DFT results

crystal, symmetry, system, functional, remark, result, measured
CuAl₂GeO₆, #164, -, rev-vdW-DF2, -, average volume per atom 10.6 Å3/atom, -
TiSiGe, #38, -, DFT-LDA, -, calculated bandgap energy 0.00 eV, -
TaMoN₂, #164, -, r²SCAN, -, formation energy from the elements -0.79 eV atom⁻¹, -
PbSnS2, Amm2, "+2% biaxial strain in the (001) plane, other dimensions held", HSE, "doubtful: the k-points may have missed a band edge, or a crossing of bands", calculated bandgap energy 1.35 eV, unstrained PbSnS2 (Pnma): optical gap 1.05 eV
Cd4STe3, P-43m, on the lattice of Hg4STe3, PBE0, -, calculated minimum vertical band gap 1.948 eV, -
NbO2, Pa-3, -, DFT-LDA, doubtful: it includes the strain energy of another functional's geometry, formation energy from the elements -2.72 eV atom⁻¹, NbO2 (I41/a): formation enthalpy -795 kJ/mol (298 K)
MgHg₄SeTe₄, #44, -, SOGGA, -, average volume per atom 32.8 Å3/atom, -
IrRhGe₄, #123, -, PET-OMat-S (machine-learned potential), without LO-TO splitting, highest optical phonon frequency at Γ 203 cm⁻¹, -
K₂AgAuSe₂, #187, -, r²SCAN, -, bulk modulus B 34 GPa, -
C₆H₆N₄O₂, #2, biaxially strained by -2% in the (100) plane, r²SCAN+D3(BJ), -, average volume per atom 8.8 Å3/atom, "unstrained C6H6N4O2 (P-1): volume 9.31 Å³/atom (153 K, diffraction)"
chalcopyrite silver aluminum selenide, -, biaxially strained by +1% in the (001) plane, HSE, -, calculated minimum vertical band gap 2.311 eV; E_strain 0.808 meV atom⁻¹; average in-plane stress (tensile positive) 0.532 GPa, unstrained AgAlSe2 (I-42d): band gap 2.5 eV
C₁₀Cl₄N₄S₄, #14, -, HSE06+D3(BJ), doubtful: it includes the strain energy of another functional's geometry, formation energy from the elements 0.09 eV atom⁻¹, -